Computed values

Calculations on triclinic copper magnesium vanadium oxide Cu3MgV4O14 (space group P1, triclinic) with r2SCAN+DMFT at 600 K, paramagnetic yield a largest single-axis instantaneous local moment from dynamical mean-field theory of 0.94 μ_B, a largest PM-state long-lived site magnetic moment along one axis calculated with DMFT of 0.84 μ_B and a paramagnetic bandgap Eg calculated with DMFT of 2.48 eV.
With PBEsol+DMFT at 600 K, paramagnetic, we obtain for perovskite FeTiO3 (space group Pnma, orthorhombic) a largest single-axis instantaneous local moment from dynamical mean-field theory of 3.88 μ_B and a largest PM-state long-lived site magnetic moment along one axis calculated with DMFT of 3.85 μ_B.
With r2SCAN+DMFT at 600 K, paramagnetic, we obtain for tetragonal lithium titanium oxide Li4Ti9O20 (space group I4_1/a, tetragonal) a largest single-axis instantaneous local moment from dynamical mean-field theory of 1.17 μ_B and a largest PM-state long-lived site magnetic moment along one axis calculated with DMFT of 0.02 μ_B.
Calculations on rhombohedral indium vanadium oxide In3VO6 (space group R-3, rhombohedral) with r2SCAN+DMFT at 600 K, paramagnetic yield a largest single-axis instantaneous local moment from dynamical mean-field theory of 2.13 μ_B and a largest PM-state long-lived site magnetic moment along one axis calculated with DMFT of 1.95 μ_B.
With PBEsol+DMFT at 600 K, paramagnetic, we obtain for monoclinic CaMnGe2O6 (space group C2/c, monoclinic) a largest single-axis instantaneous local moment from dynamical mean-field theory of 4.86 μ_B, a largest PM-state long-lived site magnetic moment along one axis calculated with DMFT of 4.84 μ_B and a paramagnetic bandgap Eg calculated with DMFT of 2.8 eV. Experiment gives CaMnGe2O6 (C2/c) a band gap of 3.44 eV (powder, diffuse reflectance).
With PBEsol+DMFT at 600 K, paramagnetic, we obtain for CsBa2Cr2F11 (space group I4/mmm) a largest single-axis instantaneous local moment from dynamical mean-field theory of 3.01 μ_B and a largest PM-state long-lived site magnetic moment along one axis calculated with DMFT of 2.92 μ_B.
Calculations on orthorhombic calcium niobium oxide Ca2NbO4 (space group Pbam, orthorhombic) with r2SCAN+DMFT at 600 K, paramagnetic yield a largest single-axis instantaneous local moment from dynamical mean-field theory of 1.46 μ_B and a largest PM-state long-lived site magnetic moment along one axis calculated with DMFT of 0.85 μ_B.
Calculations on Ba2CoGe2O7 (space group C2/c) with PBEsol+DMFT at 600 K, paramagnetic yield a largest single-axis instantaneous local moment from dynamical mean-field theory of 2.89 μ_B, a largest PM-state long-lived site magnetic moment along one axis calculated with DMFT of 2.90 μ_B and a paramagnetic bandgap Eg calculated with DMFT of 3.12 eV.